{"compound": "NaCl-type thallium monoiodide", "method": "G₀W₀@r²SCAN (with r²SCAN's spin-orbit coupling added)", "computed least direct gap by G0W0 with spin-orbit coupling [eV]": 2.86, "computed excess of the least direct gap over the band gap by G0W0 with spin-orbit coupling [eV]": 0.00}
{"compound": "orthorhombic HfCsOF3", "space_group": "Pmmm", "method": "derived from perturbation theory for the dielectric response (r²SCAN)", "largest principal refractive index": 1.74, "largest principal Born charge of Hf [e]": 7.23}
{"compound": "cubic MgTh2Te", "space_group": "Fm-3m", "system": "wavelength: 633, thickness: 10", "method": "PBEsol", "least plasma energy over polarisations [eV]": 3.85, "reflectance at 633 nm [%]": 72, "plasmonic quality −ε1/ε2 at 633 nm": 0.84, "lightness L*": 87, "redness a*": -1, "yellowness b*": 5}
{"compound": "phenakite-type Be2GeO4", "experiment": "refractive index 1.72 (powder, at 589 nm, in the basal plane, grain immersion in white light)", "method": "r²SCAN, of the electrons alone, at long wavelengths", "refractive index": 1.727, "birefringence": 0.018}
{"compound": "rhombohedral Pb2Li2Te3", "space_group": "R-3m", "method": "r²SCAN+rVV10", "computed band gap [eV]": 1.52}
{"compound": "tetragonal PdSr2H4", "space_group": "I4/mmm", "system": "temperature: 600, bands: hse06, doping: 20", "method": "Boltzmann transport at a constant relaxation time (r²SCAN's bands fitted to HSE06's, with spin-orbit coupling)", "Seebeck coefficient with 10²⁰ holes per cm³ at 600 K from the bands alone [μV/K]": 221, "conductivity mass with 10²⁰ holes per cm³ at 600 K [mₑ]": 0.93, "complexity factor with 10²⁰ holes per cm³ at 600 K": 1.5, "peak power factor with holes at 600 K for 10 fs [μW/(cm K²)]": 15.9, "peak power factor with holes at 600 K for 10 fs along the best axis [μW/(cm K²)]": 23.8, "ratio of the best axis's peak power factor with holes at 600 K to the worst axis's at that doping": 186.8}
{"compound": "hexagonal CdB7N7", "space_group": "P-6", "method": "r²SCAN+D4", "density [g/cm³]": 1.89}
{"compound": "MgSbAs", "space_group": "I212121", "method": "r²SCAN, on the structure from r²SCAN+rVV10", "electronic permittivity in r2SCAN": 11.57}
{"compound": "hexagonal Re2Sc", "space_group": "P63/mmc", "method": "r²SCAN+rVV10", "net magnetic moment [μB per atom]": 0.00}
{"compound": "monoclinic NbTaK2O6", "space_group": "Pm", "method": "r²SCAN", "electronic permittivity": 4.90, "lowest optical vibration at Γ [cm⁻¹]": 89, "highest vibration at Γ, with the longitudinal shift [cm⁻¹]": 882, "lowest polar vibration [cm⁻¹]": 89, "static birefringence": 2.45}
{"compound": "K2Sc2Se3S", "space_group": "R3m", "method": "r²SCAN+rVV10", "static permittivity behind the polarons": 13.1}
{"compound": "rhombohedral MgCaBr4", "space_group": "R-3m", "method": "HSE06", "computed band gap [eV]": 5.40}
{"compound": "orthorhombic PtLu2O4", "space_group": "Cmce", "system": "temperature: 300", "method": "r²SCAN", "lattice thermal conductivity in its best direction at 300 K by the Boltzmann equation in r2SCAN [W/(m K)]": 22.46, "mean lattice thermal conductivity with one isotope of each element at 300 K by the Boltzmann equation in r2SCAN [W/(m K)]": 17.27, "share of the heat-carrying phonons' scattering that is by four-phonon collisions at 300 K by the Boltzmann equation in r2SCAN [%]": 4, "free path beyond which half of the heat is carried at 300 K by the Boltzmann equation in r2SCAN [nm]": 46.4}
{"compound": "orthorhombic BiTeBr (bismuth tellurium bromide)", "space_group": "Pnma", "experiment": "BiTeBr (ambient-pressure layered phase, BiTeI type, P3m1): highest zone-centre phonon 152 cm⁻¹ (single crystal, 300 K, Raman spectroscopy)", "method": "r²SCAN+rVV10", "remark": "without LO-TO splitting", "highest zone-center phonon frequency [cm⁻¹]": 152}
{"compound": "monoclinic Nb3Se5Br7", "space_group": "P21/m", "method": "r²SCAN+rVV10", "net magnetic moment [μB per atom]": 0.00}
{"compound": "tetragonal NiSrNa3Ge", "space_group": "P4/nmm", "method": "r²SCAN", "density [g/cm³]": 2.61, "energy above competing phases [meV/atom]": 26, "cohesive energy [eV/atom]": 2.51, "states at Fermi level [per eV per atom]": 0.46}